crystal  space group  case  method  remark  result  expt.
CdBeSSe  P3m1, trigonal  -  PBEsol  -  average volume per atom 20.6 A^3/atom  -
Cu₆AsN  Fm3̄m, cubic  -  AM05  doubtful  orientationally averaged electronic relative permittivity εr,∞ 10.10; long-wavelength refractive index n∞ averaged over polarisation directions 3.179  -
TaCu₃  Fm3̄m, cubic  -  r2SCAN+rVV10  -  density of electronic states g(E) within roughly 0.2 eV on either side of the Fermi level 0.341 states/eV per atom; average band velocity magnitude at EF 4.826 10⁵ m/s  -
Hf2CrPd  Fm-3m  -  PBEsol  -  average volume per atom 16.6 A^3/atom  -
BaAu₃Ag₂  P6/mmm, hexagonal  -  PBEsol  -  density of electronic states g(E) within roughly 0.2 eV on either side of the Fermi level 0.449 states/eV per atom; GH 28.22 GPa; Hill Young's modulus EH 76.86 GPa; elastic stiffness c11 123.3 GPa; elastic stiffness c12 68.21 GPa; elastic stiffness c13 75.53 GPa  -
Ba₃AlN₃  P6₃/m, hexagonal  -  HISS  -  calculated smallest direct gap 1.573 eV  -
Zr2PdIn  P4/mmm  -  r2SCAN  -  density of electronic states g(E) within roughly 0.2 eV on either side of the Fermi level 0.763 states/eV per atom; average band velocity magnitude at EF 3.933 10⁵ m/s; direction-averaged ωp 4.496 eV; ab-plane unscreened plasma frequency 4.458 eV; intraband plasma frequency ωp (E ∥ c) 4.570 eV; directionally averaged resistivity–mean free path product 12.36 10⁻¹⁶ Ω m²  -
VMoN2  Pnnm  on the lattice of NbMoN2  HSE06  -  calculated bandgap 0.00 eV  -
Mn₂CoPt₉  P3̄m1, trigonal  -  PBEsol  not the ground state  elastic stiffness c13 166.0 GPa; elastic stiffness c33 421.9 GPa; elastic stiffness c44 90.21 GPa; max. atomic spin moment ms 3.745 Bohr magnetons; Hill-averaged Poisson ratio 0.320; polycrystalline longitudinal elastic wave velocity vl 4.611 km s⁻¹  -
TiCuGa₂  C2/m, monoclinic  -  r2SCAN  -  calculated bandgap 0.00 eV  -
In₆PAs₄Sb  P3m1, trigonal  -  PBEsol  -  lowest optical phonon frequency at Γ (imaginary shown as negative) 24.85 cm-1  -
chalcopyrite AgInSe₂  -  -3% axial strain in the [110] direction  PBEsol  -  strain energy 3.293 meV per atom; uniaxial stress (tension positive) -1.244 GPa  -
Sn₄PbS₂Se₃  Imm2, orthorhombic  at 2 GPa  PBEsol  without LO-TO splitting  highest Γ-point phonon frequency 200 cm-1  -
V₄Ir  C2/m, monoclinic  -  HSE06  -  calculated bandgap 0.00 eV  -
ε-TiO  -  under biaxial strain of -1.6% in the (101̄0) plane  r2SCAN  -  lowest optical phonon frequency at Γ (imaginary shown as negative) 259.3 cm-1  -
PbZnSSe  P3m1, trigonal  -  PET-OMAD-S (machine-learned potential)  -  average volume per atom 24.8 A^3/atom  -
Co₂HfSi₂  I4/mmm, tetragonal  under biaxial strain of +3% in the (100) plane  r2SCAN-L  -  density of electronic states g(E) within roughly 0.2 eV on either side of the Fermi level 0.479 states/eV per atom; strain energy 23.50 meV per atom; direction-averaged in-plane stress σip (positive for tension) 9.433 GPa  -
ordered Hf₀.₅Ti₀.₅O₂  C2/m, monoclinic  -  r2SCAN  -  average volume per atom 12.8 A^3/atom  -
Sb₂S₅  C2/c, monoclinic  -  MACE-MPA-0 (machine-learned potential)  without LO-TO splitting  highest Γ-point phonon frequency 314 cm-1  -
KBaHgSb  F4̄3m, cubic  -  LDA  -  electron effective mass 0.17 m_e  -
SnGeSi2O8  Cmm2  -  PBEsol  -  unit-cell edge length a 6.139 Å; lattice parameter b 6.275 Å; cell length c 5.773 Å; density 5.607 g cm⁻³; ⟨dNN⟩ 1.819 Å  -
Ag₂HgI₄  I4̄2m, tetragonal  -  SevenNet-l3i5 (machine-learned potential)  -  E_form -0.40 eV per atom  -
MgPb₄Te₃SSe  Cm, monoclinic  -  HSE06  -  calculated bandgap 1.03 eV  -
SrNiF₆  R3̄m, rhombohedral  -  SCAN  -  calculated smallest direct gap 2.123 eV  -
ordered Mg₀.₂Hg₀.₈Te  R3m, rhombohedral  fixed CdHg₄Te₅ cell  HISS  -  calculated smallest direct gap 0.599 eV  -
HfAuSn  F4̄3m, cubic  -  r2SCAN  -  average volume per atom 22.5 A^3/atom  -
Li₂PdF₃Cl  Amm2, orthorhombic  -  PBEsol  -  average volume per atom 13.8 A^3/atom  -
Ga7As6P  I-4m2  -  r2SCAN  -  directional harmonic mean hole mass ⟨1/mh*⟩⁻¹ 0.136 m_e  -
rhombohedral WS₂  -  under biaxial strain of +2.4% in the (0001) plane  GFN1-xTB (tight binding)  doubtful: it relaxed to a cell whose proportions differ from the given one's by over 8%  average volume per atom 17.6 A^3/atom  unstrained WS2 (R3m): volume 17.74 Å³/atom (diffraction)
AgIn₂  Fm3̄m, cubic  -  PBEsol  -  density of electronic states g(E) within roughly 0.4 eV on either side of the Fermi level 0.373 states/eV per atom; highest Gamma-point phonon wavenumber of the calculated cell 153.1 cm-1  -
TiNbMoCu  F4̄3m, cubic  under biaxial strain of -0.5% in the (001) plane  AM05  -  calculated bandgap 0.00 eV  -
TaNi₅  F4̄3m, cubic  +2.4% axial strain in the [111] direction  r2SCAN+rVV10  -  calculated bandgap 0.00 eV  -